{"compound": "Al5PAsSb3", "space_group": "Imm2", "system": "at 1 gigapascals", "method": "PET-OMAD-S (machine-learned potential)", "volume per atom [Å³/atom]": 25}
{"compound": "GaB2P3", "space_group": "P3m1", "system": "biaxial ε∥ = +0.8%, (0001) plane", "method": "PET-MAD-S 1.6 (machine-learned potential)", "volume per atom [Å³/atom]": 14}
{"compound": "MgSr2TeO6", "space_group": "C2/m", "system": "cell parameters taken from Sr2PdTeO6", "method": "DFT-r2SCAN", "average distance from each atom to its closest neighbor [Å]": 2.054, "mean distance between the magnesium site and the 4 closest atoms [Å]": 1.982}
{"compound": "Zn4Au4Y2CaSr", "space_group": "C2/m", "method": "AM05", "remark": "doubtful: it includes the strain energy of another functional's geometry", "formation enthalpy [eV/atom]": -0.6}
{"compound": "CdO", "space_group": "I4/m", "system": "+2.4% strain applied along the [100] axis", "method": "DFT-r2SCAN", "volume per atom [Å³/atom]": 19, "observed": "unstrained CdO (Fm-3m): volume 12.94 Å³/atom (diffraction)"}
{"compound": "Ba2ZrTaO6", "space_group": "P4/mmm", "method": "DFT-PBEsol", "formation enthalpy [eV/atom]": -3.2}
{"compound": "HfGeO4", "space_group": "Pmmm", "method": "DFT-HSE06", "theoretical min. direct gap [eV]": 3.046}
{"compound": "GaScS3", "space_group": "P21/m", "method": "HSE06+D3", "volume per atom [Å³/atom]": 23}
{"compound": "rutile VO2", "space_group": "P42/mnm", "method": "GAM", "magnetic moment per atom [μB per atom]": 0.3}
{"compound": "Zn3CdSe2Te2", "space_group": "Pm", "system": "(010) in-plane biaxial strain of -3.6%, no out-of-plane cell relaxation", "method": "DFT-PBEsol", "average of the two in-plane principal stresses (tension taken as positive) [GPa]": -5.233}
{"compound": "Pb6Se5", "space_group": "C2/m", "method": "DFT-HSE06", "formation enthalpy [eV/atom]": -0.4}
{"compound": "NiFeSi2", "space_group": "P4/mmm", "method": "DFT-r2SCAN", "formation enthalpy [eV/atom]": -0.2}
{"compound": "AlB2-type ScB2", "space_group": "P6/mmm", "system": "+1.5% uniaxial strain along [0001]", "method": "DFT (LDA)", "DOS near EF (about ±0.2 eV) [states/eV per atom]": 0.321, "average Fermi velocity [10⁵ m/s]": 5.936, "E_strain [meV/atom]": 2.482, "σ (uniaxial, tension positive) [GPa]": 5.582}
{"compound": "Hg3CdMgS5", "space_group": "R3m", "method": "DFT-r2SCAN", "lowest zone-centre optic mode frequency (negative when imaginary) [cm⁻¹]": 19.43}
{"compound": "Zr3MgC", "space_group": "Pm-3m", "method": "DFT (LDA)", "remark": "without LO-TO splitting", "highest-frequency Γ mode without LO–TO splitting [cm⁻¹]": 594}
{"compound": "TiZrHf2S4Se4", "space_group": "P1", "method": "r2SCAN+D3(BJ)", "remark": "doubtful", "me* [m_e]": 0.60}
{"compound": "ZrHfSe2Te2", "space_group": "P-3m1", "method": "rVV10", "remark": "without LO-TO splitting", "highest-frequency Γ mode without LO–TO splitting [cm⁻¹]": 215}
{"compound": "CoNi2Cu", "space_group": "P4/mmm", "method": "PBEsol+SOC", "magnetic moment per atom [μB per atom]": 0.7}
{"compound": "Zn2SrBaSiGe", "space_group": "P3m1", "method": "DFT-PBEsol", "bulk resistivity at room temperature [μΩ cm]": 64}
{"compound": "CdSe", "space_group": "R3m", "method": "DSH", "theoretical min. direct gap [eV]": 1.736, "observed": "CdSe (P63mc): band gap 1.74 eV (300 K)"}
{"compound": "SbNSe", "space_group": "P21/c", "method": "PBEsol+D3", "remark": "doubtful: the cell isn't fully relaxed", "me* [m_e]": 0.49}
{"compound": "Ni2GeSi", "space_group": "Pmn21", "method": "AM05", "DOS near EF (about ±0.4 eV) [states/eV per atom]": 0.286}
{"compound": "NiCuAg8", "space_group": "Cmmm", "method": "DFT-HSE06", "volume per atom [Å³/atom]": 16}
{"compound": "Zn2GaPN4", "space_group": "I-4", "method": "r2SCAN+D4", "theoretical E_gap [eV]": 2.9}
{"compound": "Cd2SiGePAs3", "space_group": "P1", "method": "r2SCAN+D3(BJ)-ATM", "volume per atom [Å³/atom]": 24}
{"compound": "GaMg3Sr", "space_group": "Cmcm", "method": "optB86b-vdW", "theoretical E_gap [eV]": 0.0}
{"compound": "IrNaSe2", "space_group": "R3m", "method": "PET-MAD-S 1.6 (machine-learned potential)", "second-order elastic constant C44 [GPa]": 12.40, "ν (Hill average)": 0.327, "aggregate compressional wave velocity VP [km/s]": 3.537, "polycrystalline transverse sound velocity [km/s]": 1.795, "Debye temperature from elastic wave velocities [K]": 217.9}
{"compound": "Al2Ir3V", "space_group": "P4/mmm", "method": "PBEsol+DMFT", "largest local d moment surviving at long times in the paramagnet [Bohr magnetons]": 0.338, "largest instantaneous d-shell magnetic moment [Bohr magnetons]": 1.877, "quasiparticle mass enhancement": 1.253}
{"compound": "Zn3InGaO6", "space_group": "R3m", "method": "optB88-vdW", "remark": "doubtful: it includes the strain energy of another functional's geometry", "formation enthalpy [eV/atom]": -1.8}
{"compound": "SnCa3Ge2Te6", "space_group": "P1", "method": "optB88-vdW", "formation enthalpy [eV/atom]": -1.0}
{"compound": "TlCaO6I", "space_group": "P312", "method": "r2SCAN+D3(BJ)-ATM", "volume per atom [Å³/atom]": 14}
{"compound": "Ba2CuO3", "space_group": "Immm", "system": "+1.5% biaxial strain in the (001) plane", "method": "PBEsol+DMFT", "largest local d moment surviving at long times in the paramagnet [Bohr magnetons]": 0.044, "largest instantaneous d-shell magnetic moment [Bohr magnetons]": 0.680, "quasiparticle mass enhancement": 1.171}